crystal  space group  system  theory  atomic volume [Å3/atom]  experiment
CaNi₂As₂  P4/nmm  under biaxial strain of -3% in the (001) plane  DFT (PBEsol)  15.5  -
CoNiV₄Se₈  P1̄  at p = 10 GPa  PET-OMAD-S (machine-learned potential)  14.9  -
zinc telluride  P6₃/mmc  input structure: Cmcm, No. 63  PET-MAD-S 1.6 (machine-learned potential)  29.4  ZnTe (F-43m): volume = 28.22 Å³/atom (diffraction)
MoIrCu₂Al₂  Fmm2  -  optB88-vdW  14.4  -
Mo₇Cu  I4/mmm  -  PET-OMat-S (machine-learned potential)  15.4  -
Fe6PtPd  Fm-3m  +0.5% uniaxial strain along [001]  DFT (PBEsol)  12.4  -
Pb₃CdBi  P2₁/m  -  hybrid DFT (HSE06)  30.3  -
Pt₃PdCo₄  P4mm  without spin polarization  DFT-LDA  12.2  -
Al4MnCu  P4/mmm  -  PET-OMat-S (machine-learned potential)  13.7  -
Ti₂Sn  P6₃/mmc  -  hybrid DFT (HSE06)  17.9  volume = 17.81 Å³/atom (diffraction)
Al₂Ga₂SSe₅  P3̄m1  -  rev-vdW-DF2  21.7  -
Pt₂ZnGe₂  P3̄m1  -  PET-OMat-S (machine-learned potential)  17.4  -
NbW₄Mo  C2/m  -  DFT (PBEsol)  15.9  -
Cs₂MoF₆  P3̄m1  -  BLYP  20.6  -
RhSn₂  Cmce  under biaxial strain of +2% in the (010) plane  MACE-MPA-0 (machine-learned potential)  21.2  unstrained RhSn2 (I4/mcm): volume = 19.25 Å³/atom (diffraction)
Ru₂Pt₇  P3̄1m  -  SevenNet-0 (machine-learned potential)  15.4  -
KU₂Te₆  Immm  ε_[001] = +0.75%, uniaxial  SevenNet-l3i5 (machine-learned potential)  34.5  -
Ga₂Sn₄BiAs  Aem2  -  PET-OMat-S (machine-learned potential)  32.9  -
Ti5Mo2  I4/mmm  -  hybrid DFT (HSE06)  16.7  -
Rb₃RhO₄  I4/mmm  -  PET-OMat-S (machine-learned potential)  20.9  -
BeHgZn3S5  Imm2  -  DFT (PBEsol)  19.3  -
ZrCd₂Sb  I4̄m2  -  DFT (PBEsol)  21.3  -
Cr₂MoVN₄  P6̄m2  -  DFT (r2SCAN)  8.7  -
B20 CoGe  P213  -0.75% biaxial strain in the (111) plane  DFT (r2SCAN)  11.9  -